Computed values

TlSbO3 (R-3)
functional: r²SCAN
volumetric mass density: 6.79 g cm⁻³
signed distance to the hull of all other phases (positive above): -101 meV per atom
energy of cohesion: 4.03 eV per atom

Li4ScTeBr5 (C2/m)
functional: r²SCAN
total magnetic moment per atom: 0.00 μ_B/atom

CaZr3P4 (R-3m)
functional: r²SCAN
formation enthalpy: -1.51 eV per atom

perovskite LaRhO3
functional: r²SCAN
average volume per atom: 12.5 A^3/atom
expt.: volume = 12.43 Å³/atom (294 K, diffraction)

HfGeO4 (I4_1/amd)
functional: HSE06
formation enthalpy: -2.67 eV per atom

KTi3Bi3Te (R-3m)
functional: r²SCAN
current spin polarization P (majority minus minority): 0.0 %
smallest unscreened plasma frequency for any polarisation direction: 0.47 eV
maximum directional plasma frequency ωp,max: 2.49 eV
ρλ figure of merit: 39.9 10⁻¹⁶ Ω m²
ρλ along the best axis: 27.1 10⁻¹⁶ Ω m²
highest ρλ among the transport axes: 727.7 10⁻¹⁶ Ω m²

α-IrSn4
functional: r²SCAN
average volume per atom: 23.3 A^3/atom
expt.: IrSn4 (I41/acd): volume = 22.66 Å³/atom (diffraction)

Li2H (P-3m1)
functional: r2SCAN, for the best-conducting or the mean polarisation
photon energy for an interband contribution of 1 to the imaginary permittivity (light polarized along the best-conducting direction or polarization-averaged): 2.88 eV
energy ħω_pl of the lowest plasma resonance (highest-conductivity or mean polarisation): 2.60 eV

(H3O)BF4 (R3)
functional: r2SCAN+rVV10
total magnetic moment per atom: 0.00 μ_B/atom

BaPtAs2 (Cmcm)
functional: r²SCAN
volumetric mass density: 8.52 g cm⁻³
signed distance to the hull of all other phases (positive above): 27 meV per atom
energy of cohesion: 4.33 eV per atom
density of states at the Fermi level: 0.32 per eV per atom

K2NaP (F-43m)
functional: r2SCAN+rVV10
total magnetic moment per atom: 0.00 μ_B/atom

PbLuCuS3 (Cmcm)
functional: r²SCAN
remark: without LO-TO splitting
ω_max(Γ): 302 cm⁻¹